Calculated properties

Within r2SCAN, a S atom occupying a Br lattice site in ordered LiCl0.5Br0.5 (space group P-4m2) (1 in 8) is found to have a unit cell dimension a of 3.944 Å, a c of 5.712 Å, a mean distance between the dopant and its 4 nearest neighbours of 2.440 Å and a volumetric strain based on volume per atom of -0.947 %.

RuRh7 (space group Fm-3m) was studied in r2SCAN, where its unit cell dimension a equals 7.595 Å.

In the lab, IrAsTe (pyrite-type derivative) shows a density of 11.19 g/cm³ (298 K, X-ray density). Within HSE06, IrAsTe (space group Pca21) is found to have a unit cell dimension a of 6.169 Å, a unit-cell edge length b of 6.177 Å, a c of 6.169 Å, a volumetric mass density of 11.15 g/cc, an average nearest-neighbor distance ⟨dNN⟩ of 2.524 Å and a smallest interatomic separation of 2.486 Å.

Mg2Sc3Ag (space group P4/mmm) was studied in r2SCAN, where its unit cell dimension a equals 3.524 Å and its c equals 10.66 Å.

Within r2SCAN, Ga5N2As2Sb (space group Cm) is found to have a unit cell dimension a of 12.31 Å, a unit-cell edge length b of 3.746 Å, a c of 9.232 Å, a volumetric mass density of 5.829 g/cc, an average nearest-neighbor distance ⟨dNN⟩ of 2.182 Å and a lattice parameter β (conventional cell) of 119.8 °.

A Pt atom occupying a Pd lattice site (12-fold site) in Pd7SnP2 (space group Fmmm) (1 in 21) was studied in r2SCAN, where its unit cell dimension a equals 5.610 Å, its unit-cell edge length b equals 5.663 Å, its c equals 19.57 Å, its mean distance between the dopant and its 12 nearest neighbours equals 2.861 Å and its volumetric strain based on volume per atom equals 0.108 %.

Within r2SCAN, GaAl3PAs3 (space group Amm2) is found to have a unit cell dimension a of 3.976 Å, a unit-cell edge length b of 7.953 Å and a c of 11.25 Å.

IrGe2 (space group C2/m) was studied in r2SCAN, where its unit cell dimension a equals 5.839 Å, its unit-cell edge length b equals 11.52 Å and its c equals 5.856 Å.

Within r2SCAN, Sr2Cu4Ga3Sn (space group P-4m2) is found to have a unit cell dimension a of 4.363 Å and a c of 10.27 Å.

Within r2SCAN, Y4IrTe3 (space group Cmmm) is found to have a unit cell dimension a of 8.846 Å, a unit-cell edge length b of 12.31 Å and a c of 4.217 Å.

MgTaIrZn (space group F-43m) was studied in r2SCAN, where its unit cell dimension a equals 6.286 Å, its volumetric mass density equals 12.38 g/cc, its average nearest-neighbor distance ⟨dNN⟩ equals 2.722 Å and its smallest interatomic separation equals 2.722 Å.

An As atom occupying a Sn lattice site in stannite-type Cu2ZnSnSe4 (1 in 5) was studied in r2SCAN, where its unit cell dimension a equals 5.684 Å, its c equals 11.39 Å, its mean distance between the dopant and its 4 nearest neighbours equals 2.552 Å and its volumetric strain based on volume per atom equals -0.429 %.

Within r2SCAN, a Li atom occupying a Zn lattice site in ordered Mg0.5Zn0.5Sc (space group Fm-3m) (1 in 8) is found to have a unit cell dimension a of 6.935 Å, a mean distance between the dopant and its 8 nearest neighbours of 3.046 Å and a volumetric strain based on volume per atom of 1.207 %.

A Bi atom occupying an Al lattice site (site 2 of 2) in D022 TiAl3 (1 in 27) was studied in r2SCAN, where its unit cell dimension a equals 3.849 Å, its c equals 8.618 Å, its mean distance between the dopant and its 12 nearest neighbours equals 2.929 Å and its volumetric strain based on volume per atom equals 1.971 %.

CrMn2Co (space group Fm-3m) was studied in r2SCAN (remark: doubtful), where its unit cell dimension a equals 5.880 Å.

Hf2WTiO8 (space group C2) was studied in r2SCAN, where its unit cell dimension a equals 5.558 Å, its unit-cell edge length b equals 10.15 Å and its c equals 5.557 Å.

Within HSE06, an Au atom occupying a Si lattice site in K2NiF4-type Ca2SiO4 (1 in 5) is found to have a unit cell dimension a of 3.677 Å, a c of 11.60 Å, a mean distance between the dopant and its 6 nearest neighbours of 2.014 Å and a volumetric strain based on volume per atom of 6.038 %.

Within r2SCAN, a Te atom occupying an As lattice site in CsMg4P2As (space group P4/mmm) (1 in 4) is found to have a unit cell dimension a of 4.428 Å, a c of 10.78 Å, a mean distance between the dopant and its 8 nearest neighbours of 2.981 Å and a volumetric strain based on volume per atom of 2.079 %.

A Ni atom occupying a Fe lattice site (site 2 of 2) in Fe4Pt5Pd (space group P4/mmm) (25% Ni) was studied in r2SCAN, where its unit cell dimension a equals 2.729 Å, its c equals 18.83 Å, its mean distance between the dopant and its 12 nearest neighbours equals 2.670 Å and its volumetric strain based on volume per atom equals -1.068 %.

Within PBEsol, Nb3Fe (space group P4/mmm) is found to have a unit cell dimension a of 4.432 Å, a c of 3.164 Å, a volumetric mass density of 8.938 g/cc, an average nearest-neighbor distance ⟨dNN⟩ of 2.723 Å and a mean separation ⟨d⟩ between niobium and its 8 closest neighbors of 2.723 Å.

A Mn atom occupying a Ti lattice site (next to 4 Bi and 8 Ti) in Ti7Bi (space group I4/mmm) (1 in 28) was studied in r2SCAN, where its unit cell dimension a equals 4.093 Å, its c equals 17.36 Å, its mean distance between the dopant and its 12 nearest neighbours equals 3.011 Å and its volumetric strain based on volume per atom equals 0.263 %.

Within HSE06, a N atom occupying an O lattice site in NaGaGeO4 (space group I-4) (1 in 20) is found to have a unit cell dimension a of 5.098 Å, a c of 7.888 Å, a mean distance between the dopant and its 2 nearest neighbours of 1.866 Å and a volumetric strain based on volume per atom of 0.804 %.

Within r2SCAN, a Co atom occupying an Ir lattice site in Mg3Y3Ir2Al (space group P31m) (1 in 6) is found to have a unit cell dimension a of 7.284 Å, a c of 4.177 Å, a mean distance between the dopant and its 9 nearest neighbours of 2.932 Å and a volumetric strain based on volume per atom of -0.295 %.

Within r2SCAN, KLaSn2O6 (space group I-42m) is found to have a unit cell dimension a of 5.672 Å, a c of 8.260 Å, a volumetric mass density of 6.393 g/cc, an average nearest-neighbor distance ⟨dNN⟩ of 2.167 Å and a mean separation ⟨d⟩ between tin and its 6 closest neighbors of 2.061 Å.

In the lab, Na2Cu2ZrS4 (C2/m) shows a = 13.657, b = 3.72, c = 7.025 Å (single crystal, 113 K, single-crystal X-ray diffraction, on the paper's own axes). Na2Cu2ZrS4 (space group C2/m) was studied in HSE06, where its unit cell dimension a equals 13.73 Å, its unit-cell edge length b equals 3.740 Å, its c equals 7.074 Å, its volumetric mass density equals 3.886 g/cc, its average nearest-neighbor distance ⟨dNN⟩ equals 2.463 Å and its lattice parameter β (conventional cell) equals 112.6 °.

A Ru atom occupying a Rh lattice site (next to 6 Rh and 6 Sn) in Rh5Sn3 (space group Cmmm) (1 in 20) was studied in r2SCAN, where its unit cell dimension a equals 7.309 Å, its unit-cell edge length b equals 8.435 Å, its c equals 4.143 Å, its mean distance between the dopant and its 12 nearest neighbours equals 2.841 Å and its volumetric strain based on volume per atom equals -0.038 %.

Within HSE06, ScBN2 (space group P3m1) is found to have a unit cell dimension a of 3.080 Å, a c of 4.939 Å, a volumetric mass density of 3.429 g/cc, an average nearest-neighbor distance ⟨dNN⟩ of 1.688 Å and a smallest interatomic separation of 1.465 Å.

An Al atom occupying a Sn lattice site (next to 2 Ge and 2 Si) in Sn2GeSi9 (space group P1) (1 in 4) was studied in r2SCAN, where its unit cell dimension a equals 3.894 Å, its unit-cell edge length b equals 6.956 Å, its c equals 10.54 Å, its mean distance between the dopant and its 4 nearest neighbours equals 2.456 Å and its volumetric strain based on volume per atom equals -1.575 %.

A Mn atom occupying a Ni lattice site (next to 8 Al, 5 Ni and 1 Ru) in RuCo2Ni3Al6 (space group Pmm2) (1 in 6) was studied in r2SCAN, where its unit cell dimension a equals 2.968 Å, its unit-cell edge length b equals 5.779 Å, its c equals 8.486 Å, its mean distance between the dopant and its 14 nearest neighbours equals 2.700 Å and its volumetric strain based on volume per atom equals 1.556 %.

Within PBEsol, a (001) film of Fe4Co3 (about 10 Å thick ({100} on the underlying cubic axes)) is found to have a unit cell dimension a of 2.796 Å, an average nearest-neighbor distance ⟨dNN⟩ of 2.408 Å and a vertical distance between the top and bottom atoms of 8.359 Å.

Within r2SCAN, a Na atom occupying a Ru lattice site in rutile-type RuO2 (1 in 8) is found to have a unit cell dimension a of 4.565 Å, a c of 3.067 Å, a mean distance between the dopant and its 6 nearest neighbours of 2.191 Å and a volumetric strain based on volume per atom of 2.485 %.

ZnGaNO (space group Pmc21) was studied in HSE06, where its unit cell dimension a equals 3.211 Å, its unit-cell edge length b equals 5.615 Å, its c equals 5.208 Å, its volumetric mass density equals 5.840 g/cc, its average nearest-neighbor distance ⟨dNN⟩ equals 1.921 Å and its smallest interatomic separation equals 1.885 Å.